Simulation summary

With optB88-vdW, we obtain for Hf5Zr3S4 in Cm (remark: doubtful: it includes the strain energy of another functional's geometry) an energy relative to the composition-weighted average of Zr2S and Hf2S in their P-3m1 forms of 0.515 meV per atom.
Calculations on AlCuSSe in Pm with r²SCAN+D4 yield a formation energy of -0.72 eV/atom.
With AM05, we obtain for CeCuGe in P63/mmc a net spin moment of 0.30 μB/atom. Measurements on it find a saturation moment per atom of 0.4 μB (powder, 4.2 K, magnetization to 35 T extrapolated to zero field).
Calculations on AlCaGePd in R3m with PBEsol yield a bulk modulus K of 69 GPa.
With r2SCAN, we obtain for K2SSe3Y2 in Cm a mean high-frequency relative permittivity of 4.745 and an isotropically averaged refractive index n(λ → ∞) of 2.178.
Calculations on IrRuSi2Zr in I-4m2 with HISS yield a calculated band gap of 0.00 eV.
With OFR2, we obtain for AlCo2Ni in P4/mmm an atomic volume of 11.0 Å3/atom.
With PBEsol, we obtain for VS in P-6m2 an atomic volume of 12.7 Å3/atom. In the lab, VS (P63/mmc) shows a volume of 14.21 Å³/atom (diffraction).
With HSE06, we obtain for AuZnZr2 in Cmmm a vt (polycrystal) of 2.317 km/s and an elastic Debye temperature θD of 288.7 K.
With r2SCAN, we obtain for MgCd2Zn2Se5 in R3m an effective mass of electrons of 0.13 m_0.
Calculations on Al3CuSc2 in Cm with r2SCAN yield an atomic volume of 17.6 Å3/atom.
With LDA, we obtain for Ag2S2Sr in I4/mmm an effective mass of electrons of 0.12 m_0.
Calculations on Ag2Ga2LaSr in P-3m1 with HSE12 (remark: doubtful: it relaxed to a cell whose proportions differ from the given one's by over 8%) yield a calculated band gap of 0.00 eV.
Calculations on CrTa4 in R-3m with OFR2 yield a density of states within about 0.2 eV of the Fermi energy of 1.123 states/eV per atom.
With r2SCAN, we obtain for MgSe in P42/mnm (at 1.5 gigapascals) a calculated band gap of 3.40 eV. In the lab, MgSe (zinc blende, F-43m) at ambient pressure shows a band gap of 4.05 eV (300 K).
With optB88-vdW, we obtain for AcRbSeTe in R3m (keeping the KAcSeTe lattice) a calculated band gap of 1.93 eV.
With DD-PBE0, we obtain for Ag3O4P in P-3m1 a calculated band gap of 2.39 eV.
With PBEsol, we obtain for HfMg2Zn2Zr7 in I4mm (under uniaxial strain of +3% in the [001] direction) (remark: without LO-TO splitting) a highest Γ-point phonon frequency of 237 cm-1.
Calculations on Sr2CrSbO6 in C2/m with PET-OMat-S (machine-learned potential) yield a minimum optical phonon frequency ω_min at the Γ point (imaginary modes negative) of 68.43 cm-1.
With LDA, we obtain for SrSbNO2 in Ima2 (remark: doubtful: it includes the strain energy of another functional's geometry) a formation energy of -1.68 eV/atom.
Calculations on Al2InN3 in P-3m1 with HSE06 yield a calculated band gap of 3.83 eV.
Calculations on LiCuGa2Se4 in I-42m (+0.5% uniaxial strain along [100]) with BEEF-vdW yield an atomic volume of 23.5 Å3/atom.
With rev-vdW-DF2, we obtain for Pt2RhZn in Cmmm an atomic volume of 14.6 Å3/atom.
With r2SCAN, we obtain for AgGaZr4 in I422 (under uniaxial strain of -0.8% in the [100] direction) an atomic volume of 20.7 Å3/atom.